r²SCAN gives eta-AuSn₄ (No. 68) (under uniaxial strain of -0.8% in the [100] direction) (remark: without LO-TO splitting) a maximum zone-center phonon frequency (no LO-TO splitting) of 137 cm⁻¹.
PBEsol predicts that CsLiZnSe₂ (No. 119) (cell parameters taken from CsLiZnS₂) (remark: without LO-TO splitting) has a maximum zone-center phonon frequency (no LO-TO splitting) of 411 cm⁻¹.
r²SCAN gives B₃PAsSb (No. 156) (biaxially strained by -2.25% in the (0001) plane, cell otherwise fixed) (remark: without LO-TO splitting) a maximum zone-center phonon frequency (no LO-TO splitting) of 811 cm⁻¹.
r²SCAN predicts that VRuPtAu (No. 47) (ε_biax = -1.5% in the (100) plane) (remark: doubtful; without LO-TO splitting) has a maximum zone-center phonon frequency (no LO-TO splitting) of 220 cm⁻¹.
PBEsol predicts that Hg₄Al (No. 71) (remark: without LO-TO splitting) has a maximum zone-center phonon frequency (no LO-TO splitting) of 127 cm⁻¹.
PET-OMat-S (machine-learned potential) gives dinickel germanide (Ni₂Ge) (No. 194) (remark: without LO-TO splitting) a maximum zone-center phonon frequency (no LO-TO splitting) of 292 cm⁻¹.
Measurements on unstrained WF5 (C2/m) find a highest zone-centre phonon of 751 cm⁻¹ (powder, 295 K, ATR infrared spectroscopy). rVV10 gives tungsten(V) fluoride (WF₅) (No. 15) (biaxially strained by +2.4% in the (001) plane, cell otherwise fixed) (remark: without LO-TO splitting) a maximum zone-center phonon frequency (no LO-TO splitting) of 684 cm⁻¹.
PET-OMat-S (machine-learned potential) predicts that half-Heusler MgPtSb (biaxially strained by +1% in the (110) plane, cell otherwise fixed) (remark: without LO-TO splitting) has a maximum zone-center phonon frequency (no LO-TO splitting) of 218 cm⁻¹.
PBEsol predicts that Li₃BiSe₃S (No. 8) (remark: without LO-TO splitting) has a maximum zone-center phonon frequency (no LO-TO splitting) of 422 cm⁻¹.
In experiments on unstrained ZrGeO4 (I41/a), the highest zone-centre phonon is 802 cm⁻¹ (powder, Raman spectroscopy). r²SCAN gives zirconium orthogermanate (ZrGeO₄) (No. 88) (ε_biax = +0.75% in the (001) plane) (remark: without LO-TO splitting) a maximum zone-center phonon frequency (no LO-TO splitting) of 782 cm⁻¹.
r²SCAN gives MgHgSe2 (R-3m) (remark: without LO-TO splitting) a maximum zone-center phonon frequency (no LO-TO splitting) of 250 cm⁻¹.
HSE06 predicts that Rb₂TlI₃ (No. 71) (biaxially strained by +1.5% in the (001) plane, cell otherwise fixed) (remark: without LO-TO splitting) has a maximum zone-center phonon frequency (no LO-TO splitting) of 71 cm⁻¹.
r²SCAN predicts that ordered Sn₀.₅Ge₀.₅ (No. 156) (P = 4.5 GPa) (remark: without LO-TO splitting) has a maximum zone-center phonon frequency (no LO-TO splitting) of 258 cm⁻¹.
MACE-MPA-0 (machine-learned potential) predicts that NbAl₄ (No. 166) (remark: without LO-TO splitting) has a maximum zone-center phonon frequency (no LO-TO splitting) of 306 cm⁻¹.
MACE-MPA-0+D3(BJ) (machine-learned potential) gives Sr₂TeBr₂ (No. 166) (under uniaxial strain of +2.25% in the [0001] direction) (remark: without LO-TO splitting) a maximum zone-center phonon frequency (no LO-TO splitting) of 152 cm⁻¹.
PET-OMat-S (machine-learned potential) predicts that MoRhAg (No. 44) (remark: without LO-TO splitting) has a maximum zone-center phonon frequency (no LO-TO splitting) of 213 cm⁻¹.